First-principles data

r2SCAN predicts that the (11-20) FeCo surface (P-6m2) (6.2 Å film) (remark: doubtful) has a near-EF spin polarization of -54.92 %. PBEsol predicts that the (1 1 0) chalcopyrite copper aluminum ditelluride surface (6.4 Å film) has an IP of 5.12 eV. PBE gives a substitutional N impurity at the O site (2-fold site) in SnAlCuO4 (Imma) (12.5% N) a unit cell dimension a of 5.834 angstrom, a lattice parameter b of 6.255 angstrom, a unit-cell parameter c of 8.779 angstrom, a ⟨dNN⟩ at the dopant site of 1.894 angstrom and a lattice volume change on a per-atom basis of -0.331 %. PBE+D3(BJ) predicts that the neutral Se self-interstitial in 2H beta-gallium selenide (32-atom cell) has a max. displacement of host atoms of 0.940 angstrom. When unstrained NiTe (NiAs type, P63/mmc) is measured, a = 3.95 Å (composition may deviate from nominal). PBEsol predicts that NiAs-type NiTe (P63/mmc) (under +0.5% of biaxial strain in the (0001) plane) has a unit cell dimension a of 3.993 angstrom and a unit-cell parameter c of 5.161 angstrom. PBE gives Au2Cs2I5Br (Fmm2) (remark: doubtful) a mean nearest-neighbour (NN) separation for iodine of 2.685 angstrom. As measured, SrHfO3 (Pnma) has a band gap of 6.1 eV (film, spectroscopic ellipsometry). PBEsol gives the (001) surface of SrHfO3 (Pnma) (5.7 Å film) a calculated minimum vertical band gap of 3.263 eV. PBEsol gives a substitutional Ge impurity at the N site (site 1 of 2) in beta-silicon nitride (1 in 16) a unit cell dimension a of 7.869 angstrom, a unit-cell parameter c of 2.904 angstrom, a mean dopant-site bond length (CN = 3) of 2.172 angstrom and a lattice volume change on a per-atom basis of 6.180 %. PBEsol predicts that the (1 1 1) vacancy-ordered double perovskite cesium hexabromostannate surface (Fm-3m) (6.2 Å film) has an E_vac − E_CBM of 4.52 eV. rev-vdW-DF2 gives PtGe4 (P4/nbm) a density of electronic states g(E) within roughly 0.2 eV on either side of the Fermi level of 0.410 states/eV per atom. PBE gives Mo substituting for Ti (site 3 of 3) in HfTi3Si3Ge (Pm) (1 in 12) an energy of substitution of 1.26 eV. Measurements on Ga (Cmce) find a mean surface energy of 0.77 J/m² (293 K). BLYP predicts that the (1 0 0) α-gallium surface (6.8 Å film) (remark: doubtful: it includes the strain energy of another functional's geometry) has a surface energy of 0.22 J/m^2. PBEsol gives the (10-10) surface of NiAu (R-3m) (6.5 Å film) a magnetic moment per atom of 0.31 μB/atom. MACE-MPA-0 (machine-learned potential) gives the (0 1 0) M'-lutetium tantalate surface (P2/c) (10.8 Å film) a surface energy of 0.77 J/m^2. PBEsol predicts that a neutral O vacancy (next to 2 Ga, 1 Mg and 1 Sc) in MgScGaO4 (Imma) (28-atom cell, from the pure elements) has a formation energy of 5.54 eV. PBEsol predicts that the (11-20) AlGaNAs surface (R3m) (7.1 Å film) has an IP of 4.98 eV.